Computed values

NiPS3 in C2/m, +1.5% biaxial strain in the (001) plane, other dimensions held by LDA → calculated band gap 0.38 eV; vs experiment: unstrained NiPS3 (monoclinic, C2/m): band gap = 1.6 eV (approximate)
wurtzite mercury telluride, under 0.5 GPa pressure by PBEsol → calculated band gap 0.00 eV; vs experiment: HgTe (F-43m) at ambient pressure: band gap = 0 eV (a semimetal, at an unstated temperature)
Sc$_2$Ge$_2$Te$_5$ in P-3m1, No. 164 by HSE03 → calculated band gap 0.90 eV
rock-salt magnesium sulfide, +1% (001) biaxial strain by WC → calculated band gap 2.67 eV
WHfS$_2$Se$_2$ in P-6m2, No. 187 by LDA → calculated band gap 0.00 eV
half-Heusler ScNiSb in F-43m, No. 216 by GW (G₀W₀@PBEsol) → calculated band gap 0.63 eV; vs experiment: band gap = 0.38 eV (Arrhenius fit of resistivity)
AlBN$_2$ in P3m1, No. 156, uniaxial [11-20] strain of -2% by GW (G₀W₀@PBE) → calculated band gap 5.40 eV
hafnium germanate in Cmmm, No. 65 by GW (G₀W₀@PBEsol) → calculated band gap 3.19 eV
CaAl$_2$ZrO$_6$ (calcium aluminum zirconium oxide) in P4/mmm, No. 123 by r2SCAN → calculated band gap 2.16 eV
Ti-Pt-Al compound Ti$_2$PtAl$_5$ in P2, No. 3, constrained to the Ti$_2$NiAl$_5$ lattice by PW91 → calculated band gap 0.00 eV
ScTlS$_2$ (scandium thallium sulfide) in P6$_3$/mmc, No. 194, -2% (10-10) biaxial strain by HSE06 → calculated band gap 1.40 eV; vs experiment: unstrained ScTlS2 (P63/mmc): band gap = 1.51 eV (optical)
Al$_5$PAs$_2$Sb$_2$ in Imm2, No. 44, constrained to the Ga$_5$PAs$_2$Sb$_2$ lattice by PBE → calculated band gap 0.65 eV
YScInN$_3$ (yttrium scandium indium nitride) in C2/m, No. 12, 57% unlike-species pairs, C2/m ordering by HSE06 → calculated band gap 2.31 eV
Cs$_3$KAg$_2$Sb$_2$ (cesium potassium silver antimonide) in Pm, No. 6 by mBJ → calculated band gap 1.79 eV
4H-tin disulfide in P6$_3$mc, No. 186 by HSE06@PBE → calculated band gap 1.89 eV; vs experiment: band gap = 2.22 eV (4-layer polytype, optical absorption)
Al2YLuO6 in P4/mmm by revPBE → calculated band gap 3.05 eV
tetragonal rutile tin dioxide by PBE0@PBE → calculated band gap 3.44 eV; vs experiment: band gap = 3.6 eV (bulk)
SnGeTe2 in R3m by SCAN → calculated band gap 0.27 eV
Cd$_3$TeS$_2$ in Cmc2$_1$, No. 36, uniaxial [100] strain of +3.6% by MS2 → calculated band gap 1.19 eV
magnesium metagermanate in P4mm, No. 99 by GW (G₀W₀@PBE) → calculated band gap 3.33 eV; vs experiment: MgGeO3 (Pbca): optical gap = 5.68 eV (polycrystal, 295 K, diffuse reflectance)
Au4C3 in R-3m by PBEsol → calculated band gap 0.00 eV
cadmium chloride, nanosheet by HSE06 → calculated band gap 5.53 eV
B1 aluminum nitride by GW (G₀W₀@PBE) → calculated band gap 6.05 eV; vs experiment: AlN (phase not stated): band gap = 6.0 eV (gate dielectric)
WMoRuO$_9$ (tungsten molybdenum ruthenium oxide) in P4mm, No. 99 by TPSS → calculated band gap 0.00 eV
LaVO3 in Pm-3m by HSE06 → calculated band gap 0.00 eV; vs experiment: LaVO3 (Pnma): optical gap = 1.0 eV (indirect absorption edge, approximate)
ordered Sc$_{0.5}$Ga$_{0.5}$N in Imma, No. 74 by LDA → calculated band gap 0.00 eV
HfMoS$_5$ (hafnium molybdenum sulfide) in I4mm, No. 107, under 2 GPa pressure by PBE → calculated band gap 0.00 eV
GeSi5N8 in Pm, -2.25% biaxial strain in the (100) plane, other dimensions held by HSE06@PBE → calculated band gap 5.99 eV
Sr$_2$ScNbO$_6$ (strontium scandium niobium oxide) in P4/mmm, No. 123 by PBEsol → calculated band gap 0.82 eV
HfCoNiSi$_2$ (hafnium cobalt nickel silicide) in I-4m2, No. 119, (100) in-plane biaxial strain of +1.5%, no out-of-plane cell relaxation by PBE → calculated band gap 0.00 eV
Sc2Pb2CP2 in P-6m2 by PBE → calculated band gap 0.00 eV
GaTe, sheet, +6% uniaxial strain in its plane, at right angles to a shortest lattice vector by HSE06@PBE (remark: doubtful: the step to a band edge, which was taken from another method's bands, may not hold here) → calculated band gap 1.63 eV